Calculated properties

With LAK on r²SCAN geometries, we obtain for an In atom (bonded to 5 O; 3.17 Å from the defect) at an O vacancy (charge +2; the missing O was bonded to 2 In and 2 Zn; nearest metals Zn at 2.1 Å, In at 2.4 Å, In at 2.5 Å, Zn at 2.5 Å and In at 3.2 Å) in amorphous indium gallium zinc oxide with an atomic ratio of In:Ga:Zn = 3:1:2 (remark: such values missed their lab check, which had only other elements; a learned potential made the glass) a ¹¹⁵In quadrupolar coupling constant C_Q of -320 MHz. Calculations on the initial uptake of tricarbonyl(trimethylenemethane)ruthenium after the inhibitor thiophene (100 Pa; a full layer wherever it stays) on bare TiN(100) versus amorphous SiO2 with 4.1 OH per nm² (precursor at 10 Pa) with transition-state theory on r²SCAN+rVV10 (no better than guessing on published processes) (remark: this method missed its lab check on sticking probabilities; first steps on ideal surfaces, not a film's selectivity; one patch of a glass that a learned potential made; the reference surface relaxed to a lower form; the slab has a lower form; this approach missed its lab check on selectivity) yield an orders of magnitude in uptake-rate ratio, TiN(100) over SiO2, at 150 °C of 7.2. Calculations on gaseous SnMe2Br⁺ (cation of: bromodimethyltin) with ωB97M-V//ωB97X-D3(BJ) yield a lowest-energy spin multiplicity of 1. Calculations on gaseous HfCp2(OMe) (name: bis(cyclopentadienyl)(methoxo)hafnium) with ωB97M-V//ωB97X-D3(BJ) yield a Hf 5d weight in the hole orbital created by vertical ionization of 68 %, a Hf 6s weight in the hole orbital created by vertical ionization of 16 %, a C 2p weight in the hole orbital created by vertical ionization of 11 % and a √⟨r²⟩ of the orbital emptied upon vertical ionization of 1.8 Å. With RPBE + transition-state theory with a kT/h prefactor, we obtain for oxygen vacancy (V_O) close to the interface between amorphous Al2O3 and amorphous InGaZnO4 (1.4 Å into the amorphous Al2O3 from interface 2, total charge 0, reaction: the O vacancy + H2 → 2 H on its cations) (remark: one path at one site in one model; not checked against measurements) a log10(k_forward [s⁻¹]), ZPE included, at 125 °C of -3.9, a log10(k_forward [s⁻¹]), ZPE included, at 400 °C of 3.2, a log10 of the backward rate constant in s⁻¹, including ZPE correction, at 125 °C of -8.2 and a log10 of the backward rate constant in s⁻¹, including ZPE correction, at 400 °C of 0.6. Calculations on gaseous ScCl2(OMe) (name: dichloro(methoxo)scandium) with ωB97M-V//ωB97X-D3(BJ) yield an O 2p weight in the hole orbital created by vertical ionization of 54 %, a Cl 3p weight in the hole orbital created by vertical ionization of 28 %, a H 1s weight in the hole orbital created by vertical ionization of 10 %, a C 2p weight in the hole orbital created by vertical ionization of 6 % and a √⟨r²⟩ of the orbital emptied upon vertical ionization of 2.2 Å. Calculations on gamma-TiAl in P4/mmm with rev-vdW-DF2 in VASP yield an E_f of -0.41 eV atom⁻¹. In the lab, it shows a formation enthalpy of -72.7 kJ/mol. Calculations on PH3 on the silicon-terminated PtSi(011) surface, Miller index referred to axes b < a < c with rev-vdW-DF2 yield a ΔZPVE on adsorption of 0.08 eV, a net atoms-in-molecules (AIM) charge of the adsorbate of 0.02 e, a work-function difference between the surface with and without the adsorbate, one adsorbate per 1.58 nm² of -0.71 eV and a highest harmonic vibrational frequency of the adsorbate of 2374 cm⁻¹. With scalar-relativistic r²SCAN, we obtain for an isolated neutral F–Au atom pair (lowest electronic state found, unrestricted calculation) a ⟨S²⟩ at 0.6 Å of 0.00, a ⟨S²⟩ at 0.7 Å of 0.00, a ⟨S²⟩ at 0.8 Å of 0.00, a ⟨S²⟩ at 0.9 Å of 0.00, a ⟨S²⟩ at 1 Å of 0.00 and a ⟨S²⟩ at 1.1 Å of 0.00. Calculations on RuO4 adsorbed on a-Si2N2O surface with 1.7 NH2 nm⁻², 3.4 OH nm⁻² and 3.4 NH nm⁻² (1.18 nm² of surface per supercell) with rev-vdW-DF2//r²SCAN+rVV10 (remark: not checked against measurements; an electron probably moves on adsorption; one patch of a glass that a learned potential made; the slab has a lower form) yield a ΔE_ads for the molecularly adsorbed state (negative = stable) of -0.41 eV. Calculations on the reaction RuO4 → RuO3* + O* at a full inhibitor layer of 1-hexyne (bound by BuCCH → C6H9* + ½ H2; 6.1 per nm²), less one molecule per cell, on Cu(111) (clean surface) (1.48 nm² of surface per supercell) with rev-vdW-DF2//r²SCAN+rVV10 (remark: not checked against measurements; from a constrained structure, not a true saddle) yield an ETS relative to the separated reactants of -2.27 eV, an Ea from the adsorbed state of 0.42 eV and a change in transition-state energy on inhibition, inhibited minus uninhibited, most favourable site on each surface of -0.47 eV. With rev-vdW-DF2, we obtain for the reaction Ir(CH2CHCH2)3(g) + 3/2 H2(g) → Ir(s) + 3 CH3CHCH2(g) (remark: this method missed its lab check, putting depositions too far uphill) an electronic energy change of the reaction, ΔE of -2.26 eV, a Gibbs free energy of reaction at 200 °C and 1 bar partial pressure of each gas of -2.95 eV, a Gibbs free energy of reaction at 300 °C and 1 bar partial pressure of each gas of -3.14 eV and a Gibbs free energy of reaction at 400 °C and 1 bar partial pressure of each gas of -3.31 eV. Calculations on tetragonal (P4mm) BaTiO3(001) sandwiched between short-circuited Al(001) electrodes (17 cation planes thick, ending in TiO2, fcc Al strained to fit the film, abrupt single-domain model) with spin-polarized r²SCAN+rVV10 on geometries relaxed without spin (remark: the same calculation in r2SCAN+rVV10 missed its lab check; carriers spilled into the film in r2SCAN+rVV10, so barriers and fields reflect a pinned band edge, not the interface; includes any change in the interface's bonding) yield an electron barrier change ΔΦn upon polarization switching (away from the electrode minus toward it) of -0.01 eV. With r²SCAN-D4//PBE0-D3(BJ), we obtain for the gas-phase reaction InH2(OiPr) → InH3 + Me2CO (remark: not checked against measurements) a ΔH_rxn at 298 K of 88.4 kJ mol⁻¹. Calculations on cobalt replacing gallium in zinc-blende GaP in No. 216 (ground-state configuration in each charge state) with HSE (remark: not checked against measurements) yield a ΔEf (q = 0) at a hydrostatic volume change ΔV/V0 = -1.5% of -27 meV, a ΔEf (q = 0) at a hydrostatic volume change ΔV/V0 = +1.5% of 23 meV, a strain-induced change in formation energy of the defect in charge state 0, most favourable orientation, (001) biaxial strain of -2% of -127 meV, a strain-induced change in formation energy of the defect in charge state 0, most favourable orientation, (001) biaxial strain of +2% of -71 meV, a ΔE_form (-1% strain, uniaxial stress ∥ [110], q = 0, most stable orientation) of -62 meV and a ΔE_form (+1% strain, uniaxial stress ∥ [110], q = 0, most stable orientation) of -14 meV. With dielectric-dependent range-separated hybrid r²SCAN, we obtain for an adsorbed H adatom on a free-standing single puckered layer of GeSe (remark: one charge is never the lowest in HSE06 (negative U); such values missed their lab check) a (+/0) charge transition level above the VBM of 1.50 eV, a (+/0) charge transition level below the CBM of 1.16 eV, a vacuum-aligned ε(+1/0) of -4.02 eV, a (0/-) charge transition level above the VBM of 1.19 eV, a (0/-) charge transition level below the CBM of 1.47 eV and a vacuum-aligned ε(0/-1) of -4.33 eV. With ωB97X-D3(BJ), we obtain for the pre-reaction complex in the gas-phase reaction of HF with cyclo[NHSiH2NHSiH2] to give NH2SiH2NHSiH2F (singlet; second reactant: a molecular model of a silazane ring of two Si; surface modeled: silicon nitride) a q_Hirshfeld (first reactant fragment) of -0.14 e. With r²SCAN, we obtain for interstitial fluorine diffusion in hafnon (HfO4Si) (path: the lowest for long-range travel along one line, charge +1) (remark: a rival form or path lies close; not checked against measurements) a lowest eigenvalue of the saddle-point elastic dipole tensor relative to the orientation-averaged ground state (positive for lattice expansion) of -13.6 eV, a ΔP2 (ΔP1 ≤ ΔP2 ≤ ΔP3), principal values of the saddle-point elastic dipole minus the orientation-averaged ground-state dipole, positive = expansive of -5.9 eV and a largest principal value of the saddle-point elastic dipole tensor relative to the orientationally averaged ground-state dipole tensor (positive for lattice expansion) of -0.9 eV. With transition-state theory on ωB97M-V//r²SCAN+rVV10, we obtain for butanoic acid adsorbed on methyl-functionalized amorphous SiO2 (model of SiOCH) with 2.8 Si-CH3/nm² and 1.4 OH/nm² (1.45 nm² of surface per supercell) (remark: not checked against measurements; one patch of a glass that a learned potential made; the slab may have a lower form) an Ea(molecular desorption, 250 °C) in the Arrhenius rate law of 0.87 eV, a log10 of the rate coefficient for molecular desorption in s⁻¹ at 150 °C of 7.6, a log10 of the rate coefficient for molecular desorption in s⁻¹ at 250 °C of 9.6, a log10 of the rate coefficient for molecular desorption in s⁻¹ at 350 °C of 10.9 and a log10 of the rate coefficient for molecular desorption in s⁻¹ at 450 °C of 11.8. With binary-encounter-Bethe (BEB) theory on Hartree-Fock orbitals with an ωB97M-V threshold, we obtain for gaseous GeH2Et (name: ethyldihydridogermanium) (remark: not checked against measurements) a maximum total electron-impact ionization cross section of 10.0 Å² and an E(σ_max) for electron-impact ionization of 65 eV. Calculations on the band of the symmetric C-H stretch of CH3 bonded to Si (9 modes per cell) on Si(111)–CH3 at 100% coverage of the Si atop sites (computational cell 1.2 nm² in area) with GGA-PBEsol yield an average length of the bonds undergoing the stretching vibration of 1.103 Å. With transition-state theory on rev-vdW-DF2//r²SCAN+rVV10, we obtain for tetrakis(dimethylamido)zirconium adsorbed on a full inhibitor layer of butanethiol (bound by BuSH → C4H9* + S* + ½ H2; 2.7 per nm²), less one molecule per cell, on W(110) (clean surface) (1.48 nm² of surface per supercell) (remark: not checked against measurements; its electronic state is in doubt; with estimated vibrations) an Ea(molecular desorption, 250 °C) in the Arrhenius rate law of 0.83 eV, a log10 of the rate coefficient for molecular desorption in s⁻¹ at 150 °C of 9.0, a log10 of the rate coefficient for molecular desorption in s⁻¹ at 250 °C of 11.0 and a log10 of the rate coefficient for molecular desorption in s⁻¹ at 350 °C of 12.2. With optB88-vdW//r²SCAN+rVV10, we obtain for the reaction O-H* + Ru(EtCp)2 → O-Ru(EtCp)* + EtCpH (Ru(EtCp)2 = bis(ethylcyclopentadienyl)ruthenium) at a full inhibitor layer of butylphosphonic acid (bound by BuPO3H2 + OH* → PC4H10O3* + H2O; 1.4 per nm²) on W native oxide, modeled as a-WO3 with 4.1 OH/nm² (1.46 nm² of surface per supercell) (remark: not checked against measurements; one patch of a glass that a learned potential made) a reaction energy before product desorption, relative to the separated reactants of -0.20 eV. With LDA, we obtain for baddeleyite-type TiO2 with 5 Zr for Ti in 8 formula units (single quasi-random supercell, zero stress) (remark: not checked against measurements; these methods wrongly put other TiO2 phases below rutile; the baddeleyite-type cell's phonons weren't tested) a total-energy difference (this phase minus rutile) of -165.4 meV per formula unit. Calculations on the aqueous conversion of [MoCl2(OH)4]²⁻ (octahedral, triplet) to [MoOCl2(OH)2]²⁻ (trigonal bipyramidal, triplet) (water in the balanced reaction taken as liquid) with r²SCAN-D4/SMD//B3LYP-D4 with no outer waters (remark: not checked against measurements) yield a standard ΔG at 25 °C of 14.8 kJ mol⁻¹. Calculations on TiCpCl2 adsorbed on Si/Ti-terminated C54-TiSi2(131) (axes a < b < c) with r²SCAN+rVV10//rev-vdW-DF2 (remark: the same calculation in rev-vdW-DF2 missed its lab check) yield an energy of formation from Ti(s), CH4(g), HCl(g) and H2(g) of -0.84 eV. Calculations on diamond-structure Ge (Fd-3m) in which In replaces 1.56% of the atoms (N_In = 6.8×10²⁰ cm⁻³) (periodic charge-neutral doping, pristine r2SCAN lattice constants, SOC not included, using the L-valley conduction band edge) with r²SCAN (remark: not checked against measurements) yield an energy of the Γ valley above the CBM (undoped) of -0.062 eV, a change with doping in the energy of the zone-centre valley relative to the conduction band edge of 0.011 eV, an energy above the CBM of the electron valley 0.81 of the way from the zone center to X, without doping of 0.346 eV and a doping-induced shift of the conduction band valley at 0.81 of the way from Γ to X relative to the band edge of -0.009 eV. With a collision-limit estimate on PBE0-D3(BJ), we obtain for the gas-phase reaction [Al(NH2)3]2 → 2 Al(NH2)3 (remark: not checked against measurements; a structure keeps a stray imaginary mode) a log10 of an upper bound on the high-pressure rate constant in s⁻¹ at 200 °C of -5.3, a log10 of an upper bound on the high-pressure rate constant in s⁻¹ at 300 °C of -1.1 and a log10 of an upper bound on the high-pressure rate constant in s⁻¹ at 400 °C of 1.8. Calculations on t-HfO2:Ba (P42/nmc) with 3.12% Ba on the cation sublattice and 1.56% charge-compensating V_O on the O sublattice (epitaxial constraint: polar phase (111), biaxial strain -2%, orientation of lowest energy for this phase, 1 SQS, Hf31BaO63) with HSE06 on r²SCAN+rVV10 geometries (remark: not checked against measurements; the tetragonal cell is distorted, and is tetragonal only on average) yield a highest occupied level relative to that of the polar Pca2_1 film, aligned at the anions of 0.06 eV and an anion-aligned conduction band edge, with the polar Pca21 film's conduction band edge as zero of 0.37 eV. Calculations on an O atom (bonded to 2 In, 1 Ga and 1 Zn; 3.47 Å from the defect) at interstitial H (charge -1; as a hydroxyl; nearest metals Ga at 2.3 Å, In at 2.4 Å, In at 2.6 Å, Zn at 2.7 Å and In at 2.9 Å) in amorphous indium gallium zinc oxide with an atomic ratio of In:Ga:Zn = 2:1:2 with HSE06 on r²SCAN geometries (remark: such values missed their lab check; a learned potential made the glass; metals trap two of the electrons, and in HSE06 such forms are almost never as stable as charge +1) yield an electric quadrupole coupling constant C_Q of the O-17 nucleus of -3.01 MHz. Calculations on the reaction NH2* + EtOH → OEt* + NH3 (EtOH = ethanol) on AlN(0001) with 3/4 ML NH2 and 1/4 ML NH3 on the top-layer Al atoms (supercell area 1.00 nm², p_gas = 10 Pa) with transition-state theory on ωB97M-V//r²SCAN+rVV10 (remark: r2SCAN+rVV10 missed its lab check on sticking probabilities; an unconfirmed saddle; the polar slab has an unscreened field; with estimated vibrations) yield a log₁₀ of the net reaction rate per surface site (s⁻¹) at 150 °C, side reactions ignored of -31.4, a log₁₀ of the net reaction rate per surface site (s⁻¹) at 250 °C, side reactions ignored of -25.6, a log₁₀ of the net reaction rate per surface site (s⁻¹) at 350 °C, side reactions ignored of -21.6 and a log₁₀ of the net reaction rate per surface site (s⁻¹) at 450 °C, side reactions ignored of -18.8. With GGA-PBEsol, we obtain for P3Pd3Sr2 in No. 71 (crystal structure from r²SCAN, cell edges a, b, c in order of increasing length) a Sharvin conductance per unit area through the (001) plane of 0.161 ×10¹⁵ S/m², a Sharvin conductance per unit area through the (100) plane of 0.308 ×10¹⁵ S/m², a Sharvin conductance per unit area through the (010) plane of 0.290 ×10¹⁵ S/m², a Sharvin conductance per unit area through the (110) plane of 0.331 ×10¹⁵ S/m², a Sharvin conductance per unit area through the (101) plane of 0.308 ×10¹⁵ S/m² and a Sharvin conductance per unit area through the (011) plane of 0.289 ×10¹⁵ S/m².